Calculated properties

compound & space group & system & measured & method & remark & result \\
\hline
ordered NbW$_{0.5}$Mo$_{0.5}$S$_4$ & Cm, monoclinic & - & - & DFT-LDA & doubtful & mean density of states in a window of roughly ±0.4 eV centred on E$_F$ 0.432 states/eV per atom \\
Cd$_2$SnS$_2$Te & Imm2, orthorhombic & - & - & DFT (PBEsol) & - & average volume per atom 23.4 Å^3/atom \\
ErV & P$\bar{6}$m2, hexagonal & - & - & PET-OMat-S (machine-learned potential) & doubtful: it relaxed to a cell whose proportions differ from the given one's by over 8% & average volume per atom 22.2 Å^3/atom \\
GeBiSbTe₄ & I-4m2, no. 119 & - & - & DFT (PBE) & - & E$_f$ -0.03 eV per atom \\
CeTi2Sn2Sb & P4mm & - & - & MACE-MPA-0 (machine-learned potential) & - & average volume per atom 25.5 Å^3/atom \\
Ni$_2$AuAg & P2/m, monoclinic & - & - & EAM (force field) & - & lowest zone-center optical phonon frequency (negative if imaginary) 45.91 cm-1 \\
IrSn$_2$ & Fm$\bar{3}$m, cubic & - & volume 21.22 Å³/atom (diffraction) & SevenNet-l3i5 (machine-learned potential) & - & average volume per atom 22.2 Å^3/atom \\
AlB$_3$N$_4$ & Pmm2, orthorhombic & - & - & DFT-LDA & - & average volume per atom 9.7 Å^3/atom \\
Pd$_4$GeTi & P$\bar{6}$m2, hexagonal & at 6 GPa & - & DFT (PBEsol) & - & mean density of states in a window of roughly ±0.2 eV centred on E$_F$ 0.707 states/eV per atom \\
Pt$_4$AgCuIn$_2$ & P4/mmm, tetragonal & - & - & PW91 & - & calculated band gap 0.00 eV \\
SnGe$_2$Se$_3$ & C2/m, monoclinic & +2.25% biaxial strain in the (010) plane & - & DFT (PBEsol) & doubtful: it includes the strain energy of another functional's geometry & total energy per atom referenced to zero strain 21.63 meV per atom \\
ZrTe$_2$ & P$\bar{3}$m1, trigonal & - & - & optB88-vdW & - & mean density of states in a window of roughly ±0.2 eV centred on E$_F$ 0.283 states/eV per atom; mean carrier speed at the Fermi energy 4.379 10⁵ m/s \\
ordered Mg$_{0.375}$Zn$_{0.625}$S & Pm, monoclinic & -1% biaxial strain in the (100) plane & - & DFT-LDA & - & average volume per atom 19.6 Å^3/atom \\
In5AlN6 & Cm & at 7.5 GPa & - & DFT (PBEsol) & - & cell parameter a 12.55 angstrom; lattice parameter b 3.399 angstrom; unit cell dimension c 8.091 angstrom; crystallographic density D$_x$ 6.820 g/cm3; average distance from each atom to its closest neighbor 2.033 angstrom; minimum distance from N to its nearest neighbors 1.870 angstrom \\
ScBN2 & P-6m2 & - & - & DFT-LDA & - & average volume per atom 12.7 Å^3/atom \\
ZrMo3S8 & Pmm2 & - & - & GFN1-xTB (tight binding) & doubtful: it relaxed to a cell whose proportions differ from the given one's by over 8% & lowest zone-center optical phonon frequency (negative if imaginary) 22.20 cm-1 \\
ScInSn & F-43m & - & - & PET-MAD-S 1.6 (machine-learned potential) & without LO-TO splitting & ω$_{max}$(Γ) 168 cm-1 \\
Ca$_3$In$_2$As$_4$ & Pnnm, orthorhombic & +3% biaxial strain in the (010) plane, other dimensions held & - & DFT (PBEsol) & - & average distance from each atom to its closest neighbor 2.802 angstrom; minimum distance from As to its nearest neighbors 2.684 angstrom; distance from As to its farthest first-shell neighbor 3.492 angstrom \\
NiAl2 & Immm & - & - & DFT (PBEsol) & without LO-TO splitting & ω$_{max}$(Γ) 461 cm-1 \\
In$_3$PAsSb & Cm, monoclinic & +1.2% biaxial strain in the (100) plane & - & DFT (PBEsol) & - & distance from Sb to its farthest first-shell neighbor 2.812 angstrom; out-of-plane strain ε$_⊥$ for the (100) orientation -0.814 % \\
ordered Sc$_2$Mg$_{0.5}$Zn$_{0.5}$S$_4$ & F$\bar{4}$3m, cubic & - & - & DFT (PBEsol) & - & average volume per atom 20.6 Å^3/atom \\
Ca$_4$SnAs & I4mm, tetragonal & - & - & DFT (PBEsol) & - & mean density of states in a window of roughly ±0.2 eV centred on E$_F$ 0.893 states/eV per atom \\
La$_2$ScAlO$_6$ & R$\bar{3}$, rhombohedral & -1.6% biaxial strain in the (0001) plane & - & DFT (PBEsol) & - & total energy per atom referenced to zero strain 7.624 meV per atom; average in-plane stress (tensile positive) -6.198 GPa \\
Ca$_2$ScNbO$_6$ & P4/mmm, tetragonal & - & - & DFT-LDA & doubtful: it includes the strain energy of another functional's geometry & E$_f$ -3.35 eV per atom \\
P$_2$TeO$_8$ & C2/m, monoclinic & - & - & PBE+D3(BJ) & - & min. NN distance for Te 1.778 angstrom \\
HfSiO$_4$ & P$\bar{3}$m1, trigonal & - & - & r2SCAN meta-GGA & - & directionally averaged hole effective mass (harmonic mean) 1.366 m_0 \\
B$_3$Al$_3$P$_5$As & Pmm2, orthorhombic & - & - & MACE-MPA-0 (machine-learned potential) & - & E$_f$ -0.21 eV per atom \\
ordered Cd$_{0.1}$Zn$_{0.9}$ & Amm2, orthorhombic & +0.75% biaxial strain in the (001) plane & - & SevenNet-0 (machine-learned potential) & - & total energy per atom referenced to zero strain 0.189 meV per atom; average in-plane stress (tensile positive) 0.240 GPa \\
BaSrCaMgSi2O8 & P3m1 & -1.5% uniaxial strain along [0001] & - & PET-OMAD-S (machine-learned potential) & - & total energy per atom referenced to zero strain 2.171 meV per atom; longitudinal stress in uniaxial tension (+) or compression (−) -3.740 GPa \\
Rb$_2$SiBrI$_5$ & I4mm, tetragonal & - & - & MACE-MPA-0 (machine-learned potential) & without LO-TO splitting & ω$_{max}$(Γ) 270 cm-1 \\
ordered InTe$_{0.5}$S$_{0.5}$ & R$\bar{3}$m, rhombohedral & at 0.5 GPa & - & DFT (PBEsol) & - & calculated band gap 0.00 eV \\
Sc6AlB2Sb & P4/mmm & - & - & PET-OMAD-S (machine-learned potential) & - & elastic modulus C$_{44}$ 58.27 GPa \\